Computed values

Within r2SCAN, MgCoNi2B2 (P6222) is found to have a bulk elastic modulus of 212 GPa.

Within r2SCAN, L12 Mn3Rh is found to have a volume per atom of 14.1 Å³ per atom.

Within r2SCAN, BaMgTiO4 (I-4) is found to have a formation energy from the elements of -3.16 eV per atom.

Within r2SCAN+U, MgF2 (Fd-3m) is found to have a calculated minimum direct band gap of 7.48 eV. Experimentally, MgF2 (P42/mnm) has an optical gap of 11.8 eV (single crystal).

Li2ScPb (Fm-3m) was studied in r2SCAN, where its volume per atom equals 18.5 Å³ per atom.

GdSn2 (Cmcm) was studied in r2SCAN, where its bulk elastic modulus equals 61 GPa.

LuSCl (P21/c) was studied in HSE06, where its calculated band gap equals 3.82 eV.

Within r2SCAN+rVV10, CsBaBi (F-43m) is found to have a bulk elastic modulus of 17 GPa.

Within r2SCAN, WRu3Ga2 (P-3m1) is found to have a total magnetic moment per atom of 0.00 μB per atom.

Within r2SCAN+U, BaCe2ThO6 (P-3m1) (remark: the magnetic order is undecided) is found to have a total magnetic moment per atom of 0.20 μB per atom.

Gd2C (Fd-3m) was studied in r2SCAN, where its largest atomic magnetic moment equals 7.13 μ_B, its spontaneous magnetization equals 2.66 T, its absolute value of the spin polarization at EF equals 46 % and its min(E_non-FM) − EFM equals 80 meV per magnetic atom. Measurements on Gd2C (anti-CdCl2-type layered rhombohedral, R-3m) find a saturation moment per atom of 5.2 μB (single crystal, 2 K, vibrating sample magnetometry).

Within PBEsol, SrNiRuB2 (P4/nmm) is found to have a calculated band gap of 0.00 eV.

Be2AlSi2O7F (P312) was studied in r2SCAN, where its total magnetic moment per atom equals 0.00 μB per atom.

MgPtO3 (R-3) (gap: HSE06) was studied in the Bethe-Salpeter equation (on r2SCAN's bands, from HSE06's gap), where its E_opt (lowest bright exciton, band gap from HSE06) equals 2.95 eV.

MoHg2P2S2 (P3m1) was studied in HSE06, where its calculated band gap equals 0.00 eV.

Fe2AlO4 (Imma) was studied in r2SCAN+U, where its largest atomic magnetic moment equals 3.99 μ_B, its spontaneous magnetization equals 0.00 T and its min(E_non-FM) − EFM equals -1 meV per magnetic atom.